DFT results

Measurements on CoSnZr (P-62m) find a volume of 17.48 Å³/atom (diffraction). At the DFT (r2SCAN) level, CoSnZr (Pnma) shows an atomic volume of 18.5 Å³ per atom.
According to DFT (PBE), Au2Ra (P6/mmm) has an atomic volume of 30.8 Å³ per atom.
According to DFT (r2SCAN), Al2BaLa2Si2 (Imm2) has an atomic volume of 27.5 Å³ per atom.
In the lab, NbO9RbS2 (Pnma) shows a volume of 14.74 Å³/atom (diffraction). At the DFT (r2SCAN) level, NbO9RbS2 (Pnma) shows an atomic volume of 15.2 Å³ per atom.
At the DFT (r2SCAN) level, AlLi3MgTe4 (Pnma) shows an atomic volume of 27.6 Å³ per atom.
At the DFT (PBE) level, Cu5Pd (F-43m) shows an atomic volume of 12.9 Å³ per atom.
According to DFT (PBE), CsSn2 (P-3m1) has an atomic volume of 43.4 Å³ per atom.
At the DFT (r2SCAN) level, Ge2KRh2 (I4/mmm) shows an atomic volume of 20.4 Å³ per atom.